Simulation summary

| formula | space group | case | theory | remark | result | measured |
|---|---|---|---|---|---|---|
| In3 Na2 O6 Ti1 | C2/m, No. 12 | - | HSE06 | - | total magnetic moment per atom 0.08 μB/atom | - |
| ordered ScSe0.2S0.8 | R-3m, No. 166 | - | PBEsol | without LO-TO splitting | ω_max(Γ) 337 cm⁻¹ | - |
| Nb1 Rb2 S4 V1 | P-6m2, No. 187 | - | PBEsol+DMFT | - | maximum PM-phase persistent d-shell moment 0.265 μB; largest instantaneous d-electron local moment 1.909 μB | - |
| Al1 As1 P1 Tl1 | Pmm2, No. 25 | - | rVV10 | doubtful: it includes the strain energy of another functional's geometry | E_form -0.12 eV per atom | - |
| Cs3 F1 H2 | Cmcm, No. 63 | - | WC | - | bulk modulus B0 15 GPa | - |
| NiAg | Pmma | no spin | TM | - | DOS within ~0.4 eV of EF 1.626 states/eV per atom | - |
| Ag3 Ti2 | Cmcm, No. 63 | - | r2SCAN | - | calculated density 8.184 g/cm³; mean nearest-neighbour (NN) spacing 2.827 Å; a-axis length 14.26 Å; b-axis length 5.066 Å; cell parameter along the c axis 4.710 Å; average Ag-site bond length (12 nearest neighbors) 2.887 Å | - |
| Ir2Co7Ni | P3m1 | at 10 GPa | PBEsol+DMFT | - | maximum PM-phase persistent d-shell moment 0.784 μB; largest instantaneous d-electron local moment 1.611 μB; quasiparticle mass renormalization 1.983 | - |
| IrRh7 | Fm-3m | - | BLYP | - | cell volume per atom 14.9 A^3/atom | - |
| SrMg2V2O8 | R3m | - | optB88-vdW+U | - | calculated VBM–CBM gap 3.16 eV | - |
| inverse Heusler Fe2CoSi | F-43m, No. 216 | - | PBEsol | - | total magnetic moment per atom 1.22 μB/atom | saturation moment per atom = 1.3 μB (polycrystal, 1.8 K, SQUID magnetometry) |
| chalcopyrite copper aluminium diselenide | - | - | PBEsol | - | harmonic average of the effective mass of holes over crystal directions 0.317 m0 | - |
| Hg1 Mg2 Se4 Sn1 | C2/m, No. 12 | - | PBEsol | - | E_form -0.72 eV per atom | - |
| Se8 V1 W3 | P-6m2, No. 187 | - | r²SCAN+D3(BJ) | - | total magnetic moment per atom 0.08 μB/atom | - |
| rhombohedral BiAlO3 | R3c, No. 161 | - | PBEsol | - | electron effective mass 0.40 m0 | - |
| Cu4SiGeTe6 | Cm | - | PBEsol | - | DOS within ~0.4 eV of EF 0.222 states/eV per atom | - |
| Ag1 Cu1 Mg1 Zn6 | Cm, No. 8 | +0.75% biaxial strain in the (010) plane | SevenNet-l3i5 (machine-learned potential) | - | strain energy per atom 0.303 meV/atom; average of the two in-plane principal stresses (tension taken as positive) 0.415 GPa | - |
| C2H8N4O3 | P21/c | at 0.5 GPa | r²SCAN+D3(BJ) | - | minimum optical phonon frequency ω_min at the Γ point (imaginary modes negative) 53.83 cm⁻¹ | - |
| Ba3 Hf1 Mn2 O9 | P-3m1, No. 164 | +3% shear strain between [0001] and [11-20] | TASK | - | total magnetic moment per atom 0.00 μB/atom | - |
| YBi (yttrium monobismuthide) | Pm-3m, No. 221 | - | HSE06 | doubtful | average Fermi velocity 4.423 10⁵ m/s | - |
| Cd3 Se4 Sn2 Te1 | Imm2, No. 44 | - | HSE06 | - | E_form -0.45 eV per atom | - |
| N2 O1 Ta1 Y1 | Fmmm, No. 69 | on the lattice of LaTaN2O | r2SCAN | - | harmonic average of the effective mass of holes over crystal directions 0.403 m0 | - |
| Al1 O3 V1 | P6_3/mmc, No. 194 | spins parallel | LDA | - | largest local magnetic moment (spin contribution) 1.817 μB | - |
| Cu3Pd3C2 | R32 | - | PET-OMat-S (machine-learned potential) | - | bulk modulus B0 104 GPa | - |